| Formula | Symmetry | System | measured | Theory | Mean atomic volume [Å3/atom] |
|---|---|---|---|---|---|
| ordered NaMg0.5Hg0.5F3 | R3 | R3-type order, 50% pairs of dissimilar atoms | - | r²SCAN | 12.8 |
| WGeO4 | Pnna | -2% biaxial strain in the (001) plane | - | GGA-PBEsol | 12.7 |
| Na2AgCuTe2 | P-6m2 | - | - | HSE | 25.7 |
| GeSeS | P-4m2 | - | - | vdW-DF-cx | 24.3 |
| CaBaP2Te3Se3 | P1 | - | - | r²SCAN+D3(BJ) | 30.4 |
| TaAsSe | P4/nmm | - | - | r²SCAN | 18.6 |
| Ni6AlSe2 | I4mm | - | - | GGA-PBEsol | 12.8 |
| Pt3Pd2In | Fddd | - | - | PET-OMAD-S (machine-learned potential) | 15.4 |
| BaS | Pm-3m | - | BaS (Fm-3m): volume = 32.58 Å³/atom (diffraction) | MACE-MPA-0 (machine-learned potential) | 28.8 |
| Ba2Y2O5 | P4/mmm | - | - | GGA-PBEsol | 17.6 |
| MnAl12 | Im-3 | at 20 GPa | - | OFR2 | 13.5 |
| 8H-SiC | - | - | volume = 10.34 Å³/atom (8-layer polytype, diffraction) | HSE | 10.3 |
| Rh3Pd2 | R-3m | - | - | SevenNet-l3i5 (machine-learned potential) | 14.8 |
| U2Ni3Al | P6_3/mmc | - | - | SevenNet-0 (machine-learned potential) | 15.3 |
| Mg4Sc5Ni | P4/mmm | +1% axial strain in the [001] direction | - | r²SCAN+rVV10 | 21.8 |
| Cu3Al5 | C2/m | - | - | r²SCAN | 13.9 |